monoclinic RbPbVO5 (space group C2/c) by DFT-r2SCAN -> distance to the next valence band 0.00 eV
rhombohedral CaSc2Co9 (space group R-3m) by DFT-r2SCAN -> mean Bader charge (Ca) 1.31 e, mean Bader charge (Sc) 1.50 e, mean Bader charge (Co) -0.48 e
monoclinic C15H17BrN2O4 (space group P21) by r2SCAN+rVV10 -> mean electron mass 7.90 m_e
orthorhombic FeSO4·2H2O (space group Pccn) by r2SCAN+U shifted to the HSE06 gap -> refractive index at long wavelengths 1.62, electronic permittivity 2.62, refractive index at 589 nm 1.63, birefringence at long wavelengths 0.021, birefringence at 589 nm 0.022, Abbe number 63
monoclinic Ba3MgW2O9 (space group C2) by r2SCAN+U -> gap slope with pressure -24.4 meV/GPa, calculated gap slope with log volume 3.44 eV, calculated least direct gap slope with log volume 3.22 eV, log moment slope with log volume 0.49, hydrostatic bulk modulus 141 GPa
double perovskite Gd2MgTiO6 by DFT-HSE06 -> calculated least direct gap 5.09 eV
triclinic SrCuF6 (space group P-1) by DFT-r2SCAN -> mean Bader basin volume (Sr) 16.1 Å³, mean Bader basin volume (Cu) 6.3 Å³, mean Bader basin volume (F) 12.4 Å³
MgZnGa (space group P-6m2) by DFT-r2SCAN -> interband ε2 (3 eV) 16, interband ε2 (5 eV) 2.8
tetragonal TiVCu4Al2 (space group P4/mmm) by DFT-r2SCAN -> volume 13 Å³/atom
Heusler ScPt2In by DFT-r2SCAN -> elastic constant (C11) 164 GPa, elastic constant (C12) 155 GPa, elastic constant (C44) 72.5 GPa
monoclinic NiWO4 by DFT-HSE06 -> sizes of the largest moments within atomic spheres (Ni) 1.72 μB; vs expt.: ordered moment = 2.25 μB (single crystal, for Ni, single-crystal neutron diffraction)
rhombohedral TlPbCo2Br8 (space group R-3) by r2SCAN+U+rVV10 -> calculated band gap with spin-orbit coupling 0.00 eV
tetragonal Co2CrGa (space group P4/mmm) by DFT-r2SCAN -> Curie temperature 225 K, mean field temperature 386 K, Curie Weiss temperature 337 K, magnon bandwidth 472 meV; vs expt.: Co2CrGa (Heusler, Fm-3m): Curie temperature = 488 K
hexagonal Rh3Sb (space group P63/mmc) by DFT-r2SCAN -> interband ε2 (0.5 eV) 72, interband ε2 (0.75 eV) 44, interband ε2 (1 eV) 28, interband ε2 (1.25 eV) 39, interband ε2 (1.5 eV) 39, interband ε2 (2 eV) 39
monoclinic CsZrSe2F (space group P21/m) by r2SCAN+rVV10 shifted to the HSE06 gap -> refractive index at 589 nm (perpendicular to the bc plane) 2.17, refractive index at 589 nm (along c) 2.60, refractive index at 589 nm (along b) 3.33
trigonal Cd5Se4S (space group P3m1) by r2SCAN+rVV10 -> electron mass (in the ab plane) 0.12 m_e, electron mass (along c) 0.11 m_e
tetragonal Ca2LaAu3 (space group P4/mmm) by DFT-r2SCAN -> reflectance (450 nm) 27 %, reflectance (550 nm) 59 %, reflectance (633 nm) 70 %, reflectance (650 nm) 70 %
tetragonal CrSi2 (space group I4/mmm) by DFT-r2SCAN -> sunlight absorbed by an opaque piece 55 %, daylight through a 10 nm film 27 %, width of hyperbolic range 0.00 eV, mean interband ε2 from 800 to 2500 nm 7.8
triclinic SrV4O10 (space group P-1) by r2SCAN+U -> gap slope with pressure -23.5 meV/GPa, calculated gap slope with log volume 2.05 eV, calculated least direct gap slope with log volume 1.91 eV, log moment slope with log volume -0.02, hydrostatic bulk modulus 87.3 GPa
orthorhombic HfMnAl2 (space group Cmcm) by DFT-r2SCAN (remark: metallic, and in good metals electrons carry most of the heat) -> bulk over shear modulus 1.54, longitudinal sound speed 5.51 km/s, transverse sound speed 3.25 km/s, mean sound speed 3.60 km/s, Debye temperature 421 K, minimum lattice thermal conductivity 1.0 W/(m K)
orthorhombic HfNb2Mn (space group Immm) by DFT-r2SCAN -> mean Bader charge (Hf) 1.01 e, mean Bader charge (Nb) 0.01 e, mean Bader charge (Mn) -1.04 e
orthorhombic MgAu3Zn4 (space group Immm) by DFT-r2SCAN -> volume 16 Å³/atom
orthorhombic MgTi5Pt6 (space group Immm) by DFT-r2SCAN -> states at the Fermi level 0.64 per eV per atom
tetragonal Nb2Ni2Ir (space group P4/mbm) by DFT-r2SCAN -> resistivity times mean free path along worst axis 25.0 ×10⁻¹⁶ Ω m²